Q: What does DFT-PBEsol give for BiCoO2S (Pmm2, No. 25) (remark: not the ground state)?
A: The net spin moment is 0.49 μ_B/atom.

Q: What does LDA (VWN) give for Mn4AuZn3 (P4/mmm, No. 123) (+1% uniaxial strain along [100])?
A: The net spin moment is 1.67 μ_B/atom.

Task: estimate the DFT-PBEsol result for murashkoite (FeP) (+1% biaxial strain in the (001) plane) (remark: not the ground state).
Answer: net spin moment 0.19 μ_B/atom

Q: What does DFT-PBEsol give for VFeN2 (P-4m2, No. 115) (-3% uniaxial strain along [100])?
A: The net spin moment is 0.12 μ_B/atom.

Q: What does DFT (LDA) give for CrSBr (Pmmn, No. 59) (-1.6% uniaxial strain along [001])?
A: The net spin moment is 1.00 μ_B/atom.
Experiment gives unstrained CrSBr (orthorhombic layered van der Waals, Pmmn) a saturation moment per atom of 0.9167 μB (single crystal, in a saturating field, magnetization).

Task: estimate the DFT-PBE result for Cr2MoO9 (Cmmm, No. 65).
Answer: net spin moment 0.03 μ_B/atom

Task: estimate the DFT-r2SCAN result for a sheet of CoCl2 (+1.5% uniaxial strain along a shortest lattice vector, other dimensions held).
Answer: net spin moment 1.00 μ_B/atom

Q: What does RPBE give for VO (I4/mmm, No. 139) (at 2 GPa)?
A: The net spin moment is 0.00 μ_B/atom.

Task: estimate the revPBE result for Fe3PtNi2 (C2/m, No. 12) (+2% biaxial strain in the (001) plane).
Answer: net spin moment 1.67 μ_B/atom

Q: What does rev-vdW-DF2 give for V2WMoO8 (P-6m2)?
A: The net spin moment is 0.10 μ_B/atom.

Q: What does DFT-PBE give for Mn5Co4Pt (P4/mmm, No. 123)?
A: The net spin moment is 2.07 μ_B/atom.

Q: What does DFT (LDA) give for VSnPtSe6 (P3m1, No. 156) (+1% uniaxial strain along [11-20])?
A: The net spin moment is 0.14 μ_B/atom.

Task: estimate the DFT (LDA) result for MnFePtNi (Cmmm, No. 65) (at 4.5 GPa) (remark: doubtful).
Answer: net spin moment 0.78 μ_B/atom

Task: estimate the LDA (VWN) result for EuCo2Si2 (I4/mmm, No. 139) (-2% biaxial strain in the (001) plane).
Answer: net spin moment 1.36 μ_B/atom

Task: estimate the DFT (LDA) result for L21 MnFe2Si.
Answer: net spin moment 0.75 μ_B/atom
In experiments on it, the saturation moment per atom is 0.575 μB (saturation magnetization).

Q: What does WC give for PdNi2 (Immm, No. 71) (+1.5% uniaxial strain along [001], other dimensions held)?
A: The net spin moment is 0.60 μ_B/atom.